Computed values

With DFT (PBEsol), we obtain for ordered PbTe0.1S0.1Se0.8 (P-1) a volume of 28.6 Å^3/atom.

Calculations on Y6PdPtAg4 (I4/mmm) with DFT (r2SCAN) yield a volume of 22.9 Å^3/atom.

With DFT (r2SCAN), we obtain for Zr2PtSi2 (zirconium platinum silicide) (Immm) a volume of 16.9 Å^3/atom.

With optPBE-vdW, we obtain for the Nb-Ru-Li-In compound Nb4Ru8LiIn3 (Pm-3m) a volume of 15.9 Å^3/atom.

Calculations on Cs4CuBr3 (cesium copper bromide) (Cmmm) with MS1 yield a volume of 51.3 Å^3/atom.

Calculations on the Nb-W-Mo compound Nb2W2Mo3 (C2/m) with PET-MAD-S 1.6 (machine-learned potential) yield a volume of 16.4 Å^3/atom.

Calculations on the Pd-Pt-Zn compound Pd4Pt4Zn3 (Cm) with DFT (r2SCAN) yield a volume of 14.7 Å^3/atom.

With DFT (PBEsol), we obtain for ordered Sn0.25Si0.75O2 (P3) a volume of 17.6 Å^3/atom.

Calculations on the Mo-Ni-Pd-Zn compound Mo2Ni11PdZn2 (I4/mmm) with DFT (r2SCAN) yield a volume of 11.6 Å^3/atom.

Calculations on Hf7CrZn4N4 (hafnium chromium zinc nitride) (Cm) with DFT (r2SCAN) yield a volume of 15.0 Å^3/atom.

With MACE-MPA-0 (machine-learned potential), we obtain for ZrTi2Pt2NiGe3 (Cm) a volume of 17.8 Å^3/atom.

With DFT (r2SCAN), we obtain for ordered Sn0.75Ge0.25Te (P4/mmm) a volume of 30.9 Å^3/atom.

Calculations on ordered In1.5Ga0.5ScP3 (C222) with DFT (PBEsol) yield a volume of 24.5 Å^3/atom.

With r2SCAN+SOC, we obtain for ordered Zr0.5Ti1.5NbSb (I4mm) a volume of 18.9 Å^3/atom.

With hybrid DFT (HSE06), we obtain for the Ta-V-Pd compound Ta6V2Pd (Immm) a volume of 16.6 Å^3/atom.

With MACE-MPA-0 (machine-learned potential), we obtain for dititanium carbide (P-62m) a volume of 11.4 Å^3/atom.

Calculations on TaTiSi2 (tantalum titanium silicide) (R-3m) with PET-OMat-S (machine-learned potential) yield a volume of 16.8 Å^3/atom.

With DFT (PBEsol), we obtain for Ba5P4 (barium phosphide) (Cmce) a volume of 31.3 Å^3/atom. Experimentally, Ba5P4 (Pnma) has a volume of 32.10 Å³/atom (diffraction).

Calculations on Ba5Sr3Ca2Zn2 (Imm2) with DFT (r2SCAN) yield a volume of 48.3 Å^3/atom.

Calculations on InAsP2Se6 (P2_1) with hybrid DFT (HSE06) yield a volume of 28.7 Å^3/atom.

With DFT (r2SCAN), we obtain for Sc5GeS4 (I4/m) a volume of 18.4 Å^3/atom.

Calculations on Zr2VSe6 (R-3) with rVV10 yield a volume of 24.2 Å^3/atom.

Calculations on ordered Mg2Hf0.75Zr0.25Pb (I4/mmm) with PET-MAD-S 1.6 (machine-learned potential) yield a volume of 22.1 Å^3/atom.

Calculations on the Hf-Ru-Ni compound Hf3Ru2Ni (P4/mmm) with hybrid DFT (HSE06) yield a volume of 16.6 Å^3/atom.